Calculated properties

With r2SCAN meta-GGA, we obtain for Rb2HgGeSe4 (I-42m, #121) (-0.5% (100) biaxial strain) a static dielectric constant of 9.7.

With r2SCAN meta-GGA, we obtain for Rb2CaCd2Te4 (C2/m) a static dielectric constant of 10.9.

Calculations on PbTiF6 (Fm-3m) (+1.5% uniaxial strain along [001]) with r2SCAN meta-GGA yield a static dielectric constant of 13.9.

With DFT (PBEsol), we obtain for AgNb3O8 (C2/c) a static dielectric constant of 32.4.

Calculations on RbKAuAs (Ama2, #40) with r2SCAN meta-GGA (remark: doubtful) yield a static dielectric constant of 11.7.

Calculations on K5RbOTe2 (I4mm, #107) with r2SCAN meta-GGA yield a static dielectric constant of 9.1.

In the lab, unstrained Sc2O3 (Ia-3) shows a static permittivity of 14. Calculations on monoclinic Sc2O3 (-1.5% uniaxial deformation along [001]) with r2SCAN meta-GGA yield a static dielectric constant of 23.0.

Calculations on ordered ZnSi0.75Ge0.25N2 (P1, #1) (external pressure of 1.5 GPa) with r2SCAN meta-GGA yield a static dielectric constant of 9.4.

With r2SCAN meta-GGA, we obtain for Ga2STe2 (Imm2, #44) (external pressure of 2 GPa) a static dielectric constant of 11.5.

Calculations on Cd2SiS4 (I-42m, #121) (in the Hg2SiS4 lattice) with r2SCAN meta-GGA yield a static dielectric constant of 8.6.

With r2SCAN+D3(BJ)-ATM, we obtain for BaZnBO3F (P-6) a static dielectric constant of 9.5.

As measured, unstrained HfSiO4 (amorphous) has a static permittivity of 11. With DFT (PBEsol), we obtain for scheelite-type HfSiO4 (I41/a) (-2.4% biaxial strain in the (110) plane) a static dielectric constant of 14.9.

With DFT (PBEsol), we obtain for B4N3P (Pm) a static dielectric constant of 8.9.

With r2SCAN meta-GGA, we obtain for NaLa2TaS6 (R3, #146) a static dielectric constant of 21.2.

Calculations on AgAlS2 (Pna21, #33) (external pressure of 4 GPa) with r2SCAN+D4 yield a static dielectric constant of 7.3.

With DFT (PBEsol), we obtain for LaYGeMoO8 (I-4, #82) a static dielectric constant of 17.1.

With r2SCAN meta-GGA, we obtain for Mg2Zn4SeS4Te (P3) a static dielectric constant of 8.5.

With DFT (PBEsol), we obtain for MgGa2GeN4 (I-42m) a static dielectric constant of 9.9.

In experiments on unstrained CaSiO3 (α, C2/c), the static permittivity is 6.82 (ceramic, at microwave frequency). Calculations on two-layer pseudowollastonite (CaSiO3) (C2/c) (+1.2% uniaxial strain along [001]) with DFT (PBEsol) yield a static dielectric constant of 10.5.

Calculations on LaInSe2 (P21/m) with r2SCAN meta-GGA yield a static dielectric constant of 29.3.

With DFT (PBEsol), we obtain for NaCuC2 (P4/mmm, #123) (-2% (110) biaxial strain) (remark: doubtful) a static dielectric constant of 7.2.

With r2SCAN meta-GGA, we obtain for ordered CuBS0.5TeSe0.5 (C2, #5) (remark: doubtful) a static dielectric constant of 10.8.

Experimentally, unstrained SiC (wurtzite, P63mc) has a static permittivity of 10 (298 K). With DFT (PBEsol), we obtain for 27R-SiC (-2% uniaxial deformation along [0001]) a static dielectric constant of 10.6.

With r2SCAN+D3(BJ)-ATM, we obtain for RbMgInBr6 (P312, #149) (in the RbCdInBr6 lattice) a static dielectric constant of 6.3.

With DFT (PBEsol), we obtain for Ca2AgInTe4 (I-42m, #121) (remark: doubtful) a static dielectric constant of 9.2.

As measured, unstrained Li2O (Fm-3m) has a static permittivity of 8.1 (single crystal, 298 K). With BLYP, we obtain for Li2O (Fm-3m) (+4.5% uniaxial strain along [001], other dimensions held) a static dielectric constant of 8.8.

With DFT (PBEsol), we obtain for GaAl2P2N (Imm2, #44) (remark: doubtful) a static dielectric constant of 13.6.

With r2SCAN meta-GGA, we obtain for Mg3Te2S (Cc, #9) (-0.75% (001) biaxial strain) a static dielectric constant of 7.2.

Measurements on unstrained ZnS (sphalerite, F-43m) find a static permittivity of 8.3 (mineral). With DFT (PBEsol), we obtain for zinc-blende ZnS (F-43m, #216) (under +6.75% shear between [110] and [001]) a static dielectric constant of 9.1.

With r2SCAN+D3(BJ), we obtain for Rb2LiTcO4 (I-4, #82) (remark: doubtful) a static dielectric constant of 8.5.

With DFT (PBEsol), we obtain for YTl2BiSe3S (Pm, #6) (remark: doubtful) a static dielectric constant of 42.5.

Calculations on HfPtO4 (I41md, #109) with DFT (PBEsol) (remark: doubtful) yield a static dielectric constant of 18.8.